Calculated properties

formula & space group & system & method & remark & result & experiment \\
\hline
KInTe$_{2}$ & I4/mcm, tetragonal & - & HSE & - & volume 35.4 Å³/atom & volume = 33.53 Å³/atom (diffraction) \\
CrNb$_{10}$VAsTe$_{15}$ & Pm, monoclinic & - & r²SCAN & - & volume 24.2 Å³/atom & - \\
Nb$_{2}$Mo$_{2}$O$_{11}$ & P2$_{1}$2$_{1}$2, orthorhombic & - & HSE & - & calculated least direct gap 3.35 eV & - \\
InSiS$_{3}$ & R$\bar{3}$, rhombohedral & - & the study of doping limits (r2SCAN+rVV10, against HSE06's band edges) & - & p-type doping limit above the valence-band top 0.73 eV; n-type doping limit below the conduction-band bottom -0.15 eV; higher doping limit 0.73 eV & - \\
A15 Ti$_{3}$Pt & - & - & r²SCAN & the magnetic order is undecided & largest atomic moment 0.42 μB; magnetisation 0.09 T; size of the spin polarisation at Fermi level 3 %; lead of parallel spins over the best other order -8 meV per magnetic atom & - \\
Fe$_{4}$B$_{6}$O$_{13}$ & I$\bar{4}$2m, tetragonal & - & r2SCAN+U & - & energy of formation -2.29 eV/atom & - \\
Li$_{2}$PbTeO$_{6}$ & R$\bar{3}$, rhombohedral & - & r2SCAN+rVV10 & - & volume 11.1 Å³/atom & - \\
KSc$_{2}$AsS$_{2}$ & P$\bar{3}$m1, trigonal & - & r2SCAN+rVV10 & - & energy of formation -1.90 eV/atom & - \\
Fe$_{3}$Al$_{8}$ & C2/c, monoclinic & - & r²SCAN & - & shear modulus 93 GPa; Young's modulus 220 GPa & - \\
RbPd2 & Fd-3m & - & GGA-PBEsol & - & density 8.11 g/cm³; energy above competing phases 129 meV/atom; states at Fermi level 0.64 per eV per atom & - \\
Si & P2/m, monoclinic & - & r²SCAN & - & net moment 0.00 μB/atom & - \\
ScInO3 & R-3 & - & r²SCAN & - & energy of formation -2.82 eV/atom & - \\
Ni$_{2}$PtB$_{3}$(131) surface & Cmcm, orthorhombic & slab: large & r²SCAN & - & adsorption energy of H by r2SCAN -0.73 eV; adsorption energy of S by r2SCAN -1.40 eV; adsorption energy of H less that of S by r2SCAN 0.67 eV & - \\
ordered Sn$_{0.125}$Ge$_{0.75}$Si$_{0.125}$ & I$\bar{4}$2m, tetragonal & - & r2SCAN+rVV10 & - & net moment 0.00 μB/atom & - \\
Zn$_{26}$ZrSe$_{27}$ & F$\bar{4}$3m, cubic & - & HSE & - & calculated band gap 0.07 eV & - \\
Pd$_{2}$GaGe(011) surface & P2$_{1}$/m, monoclinic & - & r²SCAN & - & surface energy 1.06 J/m2 & - \\